DFT results

| Formula | Symmetry | System | Functional | Remark | Result | lab value |
|---|---|---|---|---|---|---|
| HgMg4S5 | I-4 | +3% uniaxial strain along [110] | HSE | - | c 5.606 Å; crystallographic density Dx 3.251 g/cc; average nearest-neighbor distance ⟨dNN⟩ 2.462 Å; min. Hg–1NN distance 2.572 Å; maximum first-shell Hg–neighbour separation r_max 2.575 Å; average lateral strain -1.115 % | - |
| ScIn2YN4 | Pmm2 | - | SOGGA | - | polycrystalline transverse sound velocity 2.570 km/s; θD^el 345.3 K | - |
| Ga3Al2As5 | I-4m2 | -2% biaxial strain in the (001) plane | HSE | doubtful: the k-mesh, or the interpolation on it, may be too coarse | computed electronic band gap 1.91 eV | Al0.40Ga0.60As (alloy, F-43m): band gap 1.92 eV (film, 296 K, band-edge photoluminescence peak energy, composition by AES) |
| K4HgP2 | R-3m | +1% biaxial strain in the (11-20) plane | r²SCAN | doubtful | orientationally averaged effective hole mass (harmonic average) 2.436 mₑ | - |
| Pb7S3SeTe3 | R3m | -4.5% biaxial strain in the (10-10) plane | GGA-PBEsol | - | energy difference ΔE with respect to the unstrained lattice 31.11 meV per atom; ⟨σ∥⟩ (tension positive) -3.836 GPa | - |
| chalcopyrite AgAlS2 | I-42d | - | DD-RSH-CAM | - | computed electronic band gap 3.68 eV | band gap 3.13 eV (chalcopyrite) |
| SrLa2Al2Ge4 | P1 | P1 order | r²SCAN | - | mean atomic volume 23.6 Å^3/atom | - |
| SO3 | P21/c | -2% uniaxial strain along [001] | r²SCAN+D3(BJ) | - | CBM effective mass 0.79 mₑ | - |
| MgPb3S4 | C2/m | +2% biaxial strain in the (001) plane | HSE | - | maximum first-shell Mg–neighbour separation r_max 2.789 Å; strain perpendicular to the (001) plane -1.220 % | - |
| K3TaSe4 | I-42m | - | HSE | doubtful | orientationally averaged effective hole mass (harmonic average) 3.609 mₑ | - |
| SrMg6Al2 | P4/mmm | +1.5% biaxial strain in the (001) plane, other dimensions held | GGA-PBEsol | doubtful | density of states within about 0.2 eV of the Fermi energy 0.399 states/eV per atom | - |
| SrMgPd2Zn | I-4m2 | - | HSE | - | frequency of the lowest Γ-point optical mode (negative values denote imaginary frequencies) 88.62 1/cm | - |
| Cu2GeSe3 | Cmc2_1 | -1% biaxial strain in the (010) plane | GGA-PBEsol | - | energy difference ΔE with respect to the unstrained lattice 1.731 meV per atom; ⟨σ∥⟩ (tension positive) -1.252 GPa | - |
| orthorhombic ZnSiN2 | Pna2_1 | - | CHGNet 0.3.0 (machine-learned potential) | - | mean atomic volume 10.6 Å^3/atom | - |
| RhNi6Cu | P4/mmm | - | optPBE-vdW | - | magnetization M 0.50 μB per atom | - |
| SrPbIn2Al2Te8 | P422 | - | HSE | - | CBM effective mass 0.18 mₑ | - |
| CaPt2AlSn | P4/nmm | +2% uniaxial strain along [110], other dimensions held | r²SCAN | - | density of states within about 0.2 eV of the Fermi energy 0.533 states/eV per atom; energy difference ΔE with respect to the unstrained lattice 2.337 meV per atom; σ (uniaxial, tension positive) 1.920 GPa | - |
| MgZrCoIn | P4_222 | - | optB86b-vdW | doubtful: it includes the strain energy of another functional's geometry | energy per atom referenced to the F-43m atomic arrangement 139.8 meV per atom | - |
| CsAlAsH | P3m1 | +2.4% biaxial strain in the (0001) plane | HSE | - | mean atomic volume 25.6 Å^3/atom | - |
| HfTi3Se8 | C2/m | +1.5% biaxial strain in the (001) plane | GFN1-xTB (tight binding) | doubtful: it relaxed to a cell whose proportions differ from the given one's by over 8% | density of states within about 0.4 eV of the Fermi energy 1.659 states/eV per atom; energy difference ΔE with respect to the unstrained lattice 3.086 meV per atom; ⟨σ∥⟩ (tension positive) 1.707 GPa | - |
| RuO2 | P4_2/mnm | - | r²SCAN | - | mean atomic volume 10.4 Å^3/atom | volume 10.45 Å³/atom (diffraction) |
| Zn2SbNi3O8 | R-3m | - | optPBE-vdW | not the ground state | formation energy -1.31 eV per atom | - |
| SnMoS4 | P2/m | - | optB88-vdW | - | formation energy -0.74 eV per atom | - |
| K2MgCl2I2 | I4/mmm | - | G0W0+BSE | - | median photon energy of the optical transitions 8.459 eV | - |